Computed values

Compound; Symmetry; Case; Functional; Remark; Result; lab value
TiReTe4; P-6m2; -; DFT-PBE; -; magnetic moment per atom 0.04 Bohr magnetons per atom; -
O₆SrTi₃; P4/mmm, tetragonal; -; r²SCAN+rVV10; -; E_f -3.08 eV/atom; -
In2PSb; P3m1; +0.5% uniaxial strain along [0001]; SevenNet-l3i5 (machine-learned potential); -; min. optical phonon freq. at Γ (imag. as negative) 47.74 cm-1; -
TaNbCo6; P4/mmm; +1.6% biaxial strain in the (001) plane; DFT-PBEsol; doubtful; strain-induced change in total energy 7.495 meV/atom; -
S₂Se₂SnZr; -; nanosheet; DFT-PBE; -; E_f -0.84 eV/atom; -
SnSi4C5; R3m; at 9 GPa; DFT-r2SCAN; -; cell volume per atom 11.0 A^3/atom; -
Ge2ZrTiO6; Amm2; -; DFT-PBE; -; CBM effective mass 0.41 m_0; -
Al₂PSb; R3m, rhombohedral; (11-20) plane strained biaxially by -2.4%; PET-OMAD-S (machine-learned potential); without LO-TO splitting; highest Γ-point phonon frequency 431 cm-1; -
CsNaCl2; R-3m; +3% biaxial strain in the (0001) plane, other dimensions held; HSE06@PBE; -; theoretical VBM–CBM gap 5.71 eV; -
AgCoPdSn; Pm, monoclinic; -; DFT-PBEsol; -; "electronic DOS in a window of about ±0.2 eV centered on the Fermi energy 0.886 states/eV per atom; spin polarization near the Fermi level -54.62 %; largest local spin magnetic moment μ_spin 1.326 Bohr magnetons"; -
Li₂NbO₆Ta; Amm2, orthorhombic; -; DFT-PBEsol; -; static dielectric constant κ 9.2; -
InSe; R3m; -; PBE+D3(BJ); -; theoretical VBM–CBM gap 0.31 eV; band gap 1.25 eV (γ, single crystal, 298 K, PL peak energy, exfoliated multilayer flake about 20 nm thick, photoluminescence)
ScInGa2O6; R3; -; DFT-PBEsol; doubtful; hole effective mass (harmonic mean over directions) 1.931 m_0; -
cubic MgO₆Pb₂Te; -; (001) plane strained biaxially by +0.75%; DFT-r2SCAN; -; cell volume per atom 12.8 A^3/atom; unstrained MgO6Pb2Te (Fm-3m): volume 12.79 Å³/atom (diffraction)
Al₄Cu₂IrNi; Pmm2, orthorhombic; -; DFT-PBE; doubtful: it includes the strain energy of another functional's geometry; E_f -0.48 eV/atom; -
FeO₂Zn; P4/mmm, tetragonal; -; DFT (LDA); -; magnetic moment per atom 1.00 Bohr magnetons per atom; -
Na3Ag2; P4/mmm; at 4 GPa; DFT-PBEsol; -; volume strain εV -14.55 %; -
tetragonal O₃SnSr; -; -; DFT-PBEsol; -; cell volume per atom 13.3 A^3/atom; O3SnSr (Pnma): volume 13.07 Å³/atom (diffraction)
AlAs₂Ga₂P; P3m1, trigonal; (0001) plane strained biaxially by -1%; DFT-PBEsol; -; theoretical VBM–CBM gap 0.80 eV; -
AlNi; R-3m, rhombohedral; +4.5% (0001) biaxial strain, out-of-plane dimension fixed; DFT-PBEsol; -; "electronic DOS in a window of about ±0.2 eV centered on the Fermi energy 0.409 states/eV per atom; Fermi velocity averaged over the Fermi surface 6.413 10⁵ m/s; strain-induced change in total energy 46.08 meV/atom; average in-plane normal stress (+ tensile, − compressive) 12.19 GPa"; -
cubic CNb; -; (111) plane strained biaxially by -1.5%; DFT-PBEsol; -; min. optical phonon freq. at Γ (imag. as negative) 559.5 cm-1; -
Pt₄Si₃Ti; Pm, monoclinic; -; MACE-MPA-0 (machine-learned potential); -; cell volume per atom 15.8 A^3/atom; -
CdHgMn₂S₄; P3m1, trigonal; -; PET-OMat-S (machine-learned potential); not the ground state; min. optical phonon freq. at Γ (imag. as negative) 25.52 cm-1; -
O₆Pb₂TiZr; Pmm2, orthorhombic; (010) plane strained biaxially by +0.75%; DFT-PBEsol; -; "d_max from Pb to its first coordination shell 2.908 Å; strain along the (010) plane normal -0.520 %"; -